Calculated properties

[PET-OMat-S (machine-learned potential)] WMoIrCoCu4 (space group Amm2), biaxially strained by +0.5% in the (001) plane: volume = 13 Å³/atom
[GW (G0W0@PBE)] ZnO (space group F-43m), +2% biaxial strain in the (111) plane, other dimensions held: computed smallest direct gap = 1.506 eV; vs expt.: unstrained ZnO (zinc blende, F-43m): band gap 3.27 eV
[LDA] FeCoPtNi (space group Pmmm), uniaxial [010] strain of -2%: density of states within about 0.2 eV of the Fermi level = 0.764 states/eV per atom, spin polarisation near the Fermi level = -29.48 %, largest spin moment on one atom = 2.788 μB, energy relative to the unstrained cell = 2.616 meV/atom, uniaxial stress, positive in tension = -3.441 GPa
[WC] ordered CsSn0.5Ge0.5Cl3 (space group P4/mmm): computed smallest direct gap = 0.215 eV
[r²SCAN] WMoIrPt (space group Pmm2): longest distance from Mo to its first shell of neighbours = 2.805 Å
[PET-MAD-S 1.6 (machine-learned potential)] ordered Ta0.5Nb0.5C (space group Cm): bulk modulus = 233 GPa
[PBE+D3(BJ)] AuGaBr4 (space group C2/m) (remark: doubtful): mean distance to the nearest neighbour = 2.387 Å
[PBE] EuZnAlP2 (space group P21/m), +2.25% uniaxial strain along [010]: largest spin moment on one atom = 6.543 μB, uniaxial stress, positive in tension = 1.730 GPa
[RPBE] fluorite-type cobalt disilicide, +2% (001) biaxial strain, out-of-plane dimension fixed (remark: without LO-TO splitting): highest zone-center phonon frequency = 315 cm-1
[LDA] Co2AlGa (space group Fm-3m), on the lattice of Co2MnGa: net magnetic moment = 0.0 μB/atom
[PBE] ordered Sr0.5Ba0.5HfO3 (space group P4/mmm), biaxially strained by +0.8% in the (110) plane: lowest optical phonon at the zone centre (negative if imaginary) = 26.87 cm⁻¹
[PET-OMat-S (machine-learned potential)] ordered Sn0.125Ge0.125Si0.75 (space group P1), P1 ordering, 67% unlike pairs: formation energy = 0.1 eV/atom
[PBEsol] MgAg2SiS4 (space group I-4): lattice constant a = 5.604 Å, lattice constant c = 10.72 Å, density = 3.910 g/cm³, mean distance to the nearest neighbour = 2.270 Å
[PBE] HfSSe (space group P3m1), uniaxial [1-100] strain of -0.75%: computed smallest direct gap = 1.483 eV
[PET-MAD-S 1.6 (machine-learned potential)] nickel monoxide (NiO) (space group Fm-3m): volume = 9 Å³/atom; vs expt.: volume 9.11 Å³/atom (diffraction)
[PBEsol] hexagonal gallium(III) phosphide: lowest optical phonon at the zone centre (negative if imaginary) = 74.16 cm⁻¹
[PBE+D3(BJ)] CsLuS2O8 (space group C2/m) (remark: doubtful): hole mass (harmonic mean over directions) = 4.004 m_e
[LDA] LN (LiNbO3) (space group C2/m), uniaxial [010] strain of +1% (remark: doubtful): mean electron effective mass = 1.32 m_e
[PBEsol+SOC] Ag3In4 (space group I4/mmm): density of states within about 0.2 eV of the Fermi level = 0.352 states/eV per atom
[LDA] Si2CGe (space group P3m1), at 8 GPa: density of states within about 0.2 eV of the Fermi level = 0.330 states/eV per atom
[PET-OMat-S (machine-learned potential)] rock-salt SnSb (space group Fm-3m): longitudinal speed of sound in a polycrystal = 3.478 km/s, transverse speed of sound in a polycrystal = 1.933 km/s, elastic Debye temperature = 207.4 K; vs expt.: SnSb (rhombohedral, incommensurately modulated superlattice, R-3m): Debye temperature 208 K (calorimetric, specific heat)
[GFN1-xTB (tight binding)] In5NP2As2 (space group R3m): volume = 25 Å³/atom
[PBEsol] Ga5BAs6 (space group P3m1), biaxially strained by +1.5% in the (10-10) plane (remark: doubtful): energy relative to the unstrained cell = 4.315 meV/atom
[PW91] BC8 silicon (remark: doubtful): shear modulus (Hill average) = 63.83 GPa, Young's modulus (Hill average) = 152.5 GPa, Poisson's ratio (Hill average) = 0.194, Vickers hardness (empirical estimate) = 9.638 GPa, longitudinal speed of sound in a polycrystal = 8.179 km/s, transverse speed of sound in a polycrystal = 5.037 km/s; vs expt.: Si (Fd-3m): shear modulus 64.5 GPa, Poisson's ratio 0.28 (298 K), longitudinal speed of sound 8430 m/s, or 8.43 km/s, transverse speed of sound 5.84 km/s (approximate); Si (diamond, Fd-3m): Young's modulus 169 GPa (298 K, in the (111) plane), Knoop hardness 1150 kgf/mm² (300 K)